First-principles data

InFeHf₂ [P4/mmm, no. 123] was studied in SCAN (remark: doubtful), where its mean carrier speed at the Fermi energy equals 2.844 10⁵ m/s.
GeF₄ [C2/c, no. 15] was studied in HSE06+D3, where its calculated electronic band gap equals 8.30 eV.
Ni₅Pt₆Pd [Immm, no. 71] was studied in DFT-r2SCAN, where its V/N equals 13.5 Å³/atom.
Within HSEsol, FeNi2Ga [P4/mmm] (at 7.5 GPa) is found to have an electronic density of states near the Fermi level (within about 0.2 eV) of 0.227 states/eV per atom, a near-EF spin polarization of 9.54 % and a maximum local spin moment of 3.160 μB.
TaAg2Al5 [I4/mmm] was studied in MS-PBEl, where its electronic density of states near the Fermi level (within about 0.2 eV) equals 0.315 states/eV per atom.
VHfF₆ [Fm3̄m, no. 225] was studied in DFT-r2SCAN, where its calculated electronic band gap equals 2.41 eV.
Ca3La6BC2Ga3 [C2/m] (on the lattice of Ca3La6BC2Sn3) was studied in MS1, where its electronic density of states near the Fermi level (within about 0.4 eV) equals 0.934 states/eV per atom.
Within DFT-PBEsol, Ga₂Ag₂Y [I4/mmm, no. 139] (7.5 GPa) is found to have a calculated electronic band gap of 0.00 eV.
Within DFT-HSE06, CoBaAgH₆ [F4̄3m, no. 216] is found to have a V/N of 11.2 Å³/atom.
Within DFT-r2SCAN, alpha-B2O3 [P3121] (-1.5% uniaxial strain along [0001]) is found to have a V/N of 9.0 Å³/atom. In the lab, unstrained B2O3 (P3121) shows a volume of 9.05 Å³/atom (diffraction).
SnEu₂SeTe₂ [Immm, no. 71] was studied in DFT-PBEsol, where its maximum local spin moment equals 6.598 μB.
Within DFT (LDA), CsBrF₆ [R3̄m, no. 166] is found to have a V/N of 16.6 Å³/atom. In the lab, CsBrF6 (R-3) shows a volume of 17.48 Å³/atom (diffraction).